- C6I2N4Se2 (P21/c), at 6 GPa: rVV10 calculated band gap 0.00 eV
- Hf5RhIr4 (P4/mmm): PBEsol density of states within about 0.2 eV of the Fermi energy 0.774 states/eV per atom
- MgZn5S3Te3 (P3m1), uniaxially strained by -0.75% along [11-20]: HSE06@PBE calculated band gap 1.25 eV
- MoW2S4Se2 (P-3m1): rMS-RPBEl (remark: doubtful: it includes the strain energy of another functional's geometry) E_form -0.32 eV atom⁻¹
- Hf2GaC (R3m), at 8 GPa: HSE06 calculated band gap 0.00 eV
- Fe4Mn8In3Ga (Pm-3m): r²SCAN-L density of states within about 0.4 eV of the Fermi energy 0.794 states/eV per atom, spin polarization around the Fermi energy 11.42 %, largest atomic spin magnetic moment 3.049 μB
- NdCN2F (Cmcm): M05-2X calculated band gap 6.41 eV
- CaCo2Ga2 (I4/mmm): HSE06 calculated band gap 0.00 eV
- Co5Al3 (Cmmm): SevenNet-l3i5 (machine-learned potential) arithmetic mean of the Voigt and Reuss shear moduli 79.51 GPa, Young's modulus E in the Hill approximation 211.5 GPa, ν_VRH 0.330, longitudinal sound velocity vl (polycrystalline) 6.794 km s⁻¹, shear sound speed (polycrystalline) 3.424 km s⁻¹, θD from the mean sound velocity 506.4 K
- Be8ZrTa3 (Fmmm): SCAN+rVV10 average volume per atom 11.7 Å3/atom
- HfFeAs (P-62m): PBEsol+SOC (remark: not the ground state) magnetic moment 0.35 μ_B/atom
- CaCu (P63/mmc): HSEsol calculated band gap 0.00 eV
- Sc2CrAuC (Cmmm), up-up-down magnetic order: mBEEF (remark: doubtful: it includes the strain energy of another functional's geometry) relative energy (ferromagnetic start = 0) 17.77 meV per Cr atom
- Ti2NbCo4Ge4 (Immm), -0.75% biaxial strain in the (010) plane: r²SCAN average volume per atom 13.4 Å3/atom
- CaGa (Pnma): r²SCAN+D4 average volume per atom 26.0 Å3/atom
- Au3Cu7 (C2/m), uniaxially strained by -1.2% along [100]: HSE06 density of states within about 0.2 eV of the Fermi energy 0.218 states/eV per atom
- Ni2Se3 (R-3), under biaxial strain of -1.5% in the (0001) plane, other dimensions fixed: r²SCAN avg. NN distance rNN 2.384 angstrom, shortest Se–neighbor distance in the first coordination shell 2.377 angstrom, largest Se–ligand distance in the first coordination shell 2.438 angstrom
- Ruddlesden-Popper Sr2TiO4 (I4/mmm), +1% biaxial strain in the (001) plane: PBEsol lowest zone-center optical phonon frequency (negative if imaginary) 92.08 cm^-1, ⟨ε∞⟩ 5.035, orientationally averaged refractive index in the long-wavelength limit 2.244, double refraction (ne − no) -0.058 [lab value: unstrained Sr2TiO4 (I4/mmm): electronic permittivity 4.5 (powder, infrared reflectivity fit)]
- PbS3 (P21/m), at 1.5 GPa: HSE06 (remark: doubtful) calculated minimum direct band gap 0.447 eV
- WCr2PtN (P4/mmm): PBEsol shear sound speed (polycrystalline) 3.334 km s⁻¹, θD from the mean sound velocity 483.2 K
- Ca3In (Cmcm): MACE-MPA-0 (machine-learned potential) E_form -0.27 eV atom⁻¹
- ScPb2TaO6 (I4/m), at 6 GPa: PET-OMAD-S (machine-learned potential) enthalpy difference with respect to the Fm-3m structure -20.03 meV atom⁻¹
- Sn3S3Se2Te (P3m1): r²SCAN+D3(BJ) average volume per atom 25.5 Å3/atom
- Zr2CoPtSi2 (C2/m): r²SCAN density of states within about 0.2 eV of the Fermi energy 0.460 states/eV per atom, arithmetic mean of the Voigt and Reuss shear moduli 113.9 GPa, Young's modulus E in the Hill approximation 285.1 GPa, ν_VRH 0.252, longitudinal sound velocity vl (polycrystalline) 6.256 km s⁻¹, shear sound speed (polycrystalline) 3.602 km s⁻¹